DFT results

chalcopyrite zinc germanium arsenide in I-42d by GGA-PBEsol => computed band gap 0.00 eV [expt.: band gap 1.15 eV]
orthorhombic In2GaN3 in Cmc2_1 by LDA => computed band gap 0.27 eV
simple cubic Ge in Pm-3m by SCAN => volume 19.1 Å³ per atom [expt.: Ge (Fd-3m): volume 22.64 Å³/atom (298 K, diffraction)]
orthorhombic ordered SnS0.5Se0.5 in Pmm2, in the Pb2SSe lattice by GGA-PBE => mean distance to the nearest neighbour 2.850 Å, mean distance from the Sn site to its 6 nearest neighbours 3.076 Å
FeB-type lanthanum monosilicide by GGA-PBE => computed band gap 0.00 eV [expt.: band gap 0 eV (a metal, no gap)]
orthorhombic Ta2MoCN2 in Amm2 by AM05 => volume 11.1 Å³ per atom
orthorhombic SnPbZrNbO6 in Imm2 by GGA-PBEsol => density of states within about 0.2 eV of the Fermi level 0.270 states/eV per atom
hexagonal SnGe2 in P6/mmm by LDA => energy of formation 0.31 eV per atom
cubic sodium tantalate, sheared by +4.5% between the [110] and [001] axes by vdW-DF-C09 => energy relative to the unstrained cell 6.399 meV/atom, shear stress 3.701 GPa
CaZnCl4, nanosheet, biaxial strain ε_∥ = +1.5% by PBE+D4 => ionization potential 8.05 eV
rhombohedral antimony sulfide in R-3m, +1.2% (0001) biaxial strain by GGA-PBE => computed smallest direct gap 0.160 eV [expt.: unstrained Sb2S3 (Pnma): smallest direct gap 1.72 eV (single crystal, optical absorption)]
orthorhombic ordered Ge1.5Si1.5N4 in Imm2, +2.25% (100) biaxial strain by HSE06@PBE => computed smallest direct gap 3.344 eV
orthorhombic CoNi3Ge2Si2 in Pmm2 by PET-OMat-S (machine-learned potential) (remark: doubtful) => volume 12.3 Å³ per atom
tetragonal WReO6 in P4/mmm, at 3 gigapascals by GGA-PBEsol => volume 13.3 Å³ per atom
cementite-type tricobalt carbide, [100] axis strained uniaxially by -2.4% by GGA-PBEsol => longest distance from C to its first shell of neighbours 1.958 Å, mean transverse strain 0.844 %
Zr3CN2 in I4/mmm by MACE-MPA-0 (machine-learned potential) => elastic constant C44 145.6 GPa, Poisson's ratio (Hill average) 0.230, longitudinal speed of sound in a polycrystal 8.251 km/s, transverse speed of sound in a polycrystal 4.886 km/s, elastic Debye temperature 695.1 K